Simulation summary

Ge6 Se1 Sn1 Te6 (space group Cm, No. 8) by GGA-PBE => atomic volume 28.2 Å3/atom
InGa3N3As (space group P3m1), +2.4% uniaxial strain along [0001] by GGA-PBEsol => atomic volume 15.0 Å3/atom
boron nitride (space group Fmm2, No. 42), [100] axis strained uniaxially by +2.4% by LDA => atomic volume 9.0 Å3/atom; vs measured: unstrained BN (F-43m): volume = 5.91 Å³/atom (diffraction)
Ga2AlN3 (space group P3m1) by LDA => atomic volume 10.9 Å3/atom
HfNbN2 (space group C2/m), R-3m order by GGA-PBEsol => atomic volume 10.9 Å3/atom
Ga (space group Cmce), -0.5% biaxial strain in the (100) plane by GGA-PBE (remark: doubtful: the k-mesh, or the interpolation on it, may be too coarse) => atomic volume 20.3 Å3/atom; vs measured: unstrained Ga (Cmce): volume = 19.59 Å³/atom (diffraction)
Mo1 S6 W1 (space group P4/mmm, No. 123) by LDA => atomic volume 24.6 Å3/atom
C1 N1 Ti1 W1 (space group R3m, No. 160) by rev-vdW-DF2 => atomic volume 10.1 Å3/atom
beta-tin elemental silicon (space group I41/amd, No. 141) by revTPSS => atomic volume 14.8 Å3/atom; vs measured: Si (Fd-3m): volume = 20.02 Å³/atom (300 K, diffraction)
Al1 Ga1 O6 Sc2 (space group R3, No. 146) by MACE-MPA-0+D3(BJ) (machine-learned potential) => atomic volume 10.4 Å3/atom
fluorite calcium difluoride by r²SCAN => atomic volume 13.4 Å3/atom; vs measured: volume = 13.50 Å³/atom (100 K, diffraction)
alpha-caesium tin bromide, [110] axis strained uniaxially by -1% by GGA-PBE => atomic volume 41.2 Å3/atom
Hf1 S4 Sn1 (space group C2/m, No. 12) by PBE+D3(BJ) => atomic volume 22.3 Å3/atom
Ca2 O6 Ti1 Zr1 (space group Amm2, No. 38) by GGA-PBE => atomic volume 13.5 Å3/atom
chalcopyrite InGaP2, biaxially strained by +3% in the (001) plane by GGA-PBEsol => atomic volume 23.2 Å3/atom
Al1 As1 In2 P2 (space group I-4m2, No. 119) by GFN1-xTB (tight binding) => atomic volume 24.8 Å3/atom